Computed values

| Crystal | Space group | Case | Functional | Remark | Result | measured |
|---|---|---|---|---|---|---|
| BiSbSe3 | - | sheet | DFT-PBE | - | unit cell dimension a 4.120 angstrom; b-axis lattice constant 7.182 angstrom; thickness between the outermost atoms 6.985 angstrom | - |
| LiB4Ge | #47 | - | DFT-PBE | - | unit cell dimension a 3.047 angstrom; b-axis lattice constant 3.619 angstrom; c 5.178 angstrom | - |
| ordered W0.5Mo0.5S0.75Se1.25 | #156 | vanadium atom occupying a Mo lattice site (next to 6 Se), 1 in 6 | PBE+D3(BJ) | - | unit cell dimension a 3.229 angstrom; c 24.92 angstrom; mean distance between the dopant and its 6 nearest neighbours 2.471 angstrom; relative variation of the volume per atom -0.476 % | - |
| CrTaSe4 | #187 | - | rev-vdW-DF2 | doubtful | unit cell dimension a 3.336 angstrom; c 12.74 angstrom | - |
| Sc4InAl2N7 | #160 | - | DFT-PBE | - | unit cell dimension a 3.144 angstrom; c 53.37 angstrom | - |
| ordered Ge1.5Si1.5N4 | #44 | S atom occupying a N lattice site (site 4 of 4), 1 in 16 | DFT-r2SCAN | - | unit cell dimension a 5.697 angstrom; b-axis lattice constant 5.776 angstrom; c 8.113 angstrom; mean distance between the dopant and its 4 nearest neighbours 2.239 angstrom; relative variation of the volume per atom 5.059 % | - |
| LiNbO2 | P63/mmc | - | DFT-r2SCAN | - | unit cell dimension a 2.903 angstrom; c 10.41 angstrom | a = 2.921, c = 10.459 Å (diffraction) |
| ordered Ta0.5Nb0.5N | #25 | C atom occupying a N lattice site (next to 4 Nb and 2 Ta), 6.25% C | DFT (LDA) | - | unit cell dimension a 2.847 angstrom; b-axis lattice constant 2.921 angstrom; c 5.066 angstrom; mean distance between the dopant and its 6 nearest neighbours 2.206 angstrom; relative variation of the volume per atom 0.270 % | - |
| CsPb2Br5 | #140 | - | DFT (LDA) | - | unit cell dimension a 8.255 angstrom; c 14.55 angstrom | a = 8.48, c = 15.25 Å (body-centered tetragonal, 300 K) |
| NiO8ICl | #146 | - | r2SCAN+rVV10 | - | unit cell dimension a 4.928 angstrom; c 21.42 angstrom | - |
| zinc-blende MgTe | - | Se atom occupying a Te lattice site, 1 in 16 | DFT-PBE | - | unit cell dimension a 6.474 angstrom; mean distance between the dopant and its 4 nearest neighbours 2.636 angstrom; relative variation of the volume per atom -1.534 % | - |
| Li9Al4 | #12 | - | DFT-PBEsol | - | unit cell dimension a 18.64 angstrom; b-axis lattice constant 4.450 angstrom; c 5.376 angstrom; crystal density 1.316 g/cm^3; mean distance to the closest neighbouring atom 2.694 angstrom; cell angle beta (conventional cell) 105.4 deg | a = 18.916, b = 4.504, c = 5.425 Å (298 K, X-ray diffraction, on the paper's own axes) |
| SbSeI | #62 | Pb atom occupying a Sb lattice site, 12.5% Pb | PBE+D3(BJ) | - | unit cell dimension a 8.661 angstrom; b-axis lattice constant 4.097 angstrom; c 10.47 angstrom; mean distance between the dopant and its 5 nearest neighbours 3.094 angstrom; relative variation of the volume per atom 0.692 % | - |
| wurtzite InN | - | - | DFT-PBE | - | unit cell dimension a 3.573 angstrom; c 5.777 angstrom; crystal density 6.699 g/cm^3; mean distance to the closest neighbouring atom 2.179 angstrom; mean interatomic distance between indium and its 4 nearest neighbouring atoms 2.181 angstrom | a = 3.545 Å (300 K), density 6.916 g/cm³ (wurtzite, X-ray density) |
| RhPtNiAl3 | #5 | - | DFT-PBEsol | - | unit cell dimension a 4.225 angstrom; b-axis lattice constant 12.66 angstrom; c 2.944 angstrom | - |
| WMoN | #119 | - | DFT-r2SCAN | - | unit cell dimension a 4.278 angstrom; c 7.904 angstrom; crystal density 13.49 g/cm^3; mean distance to the closest neighbouring atom 2.104 angstrom; minimum interatomic distance 2.083 angstrom | - |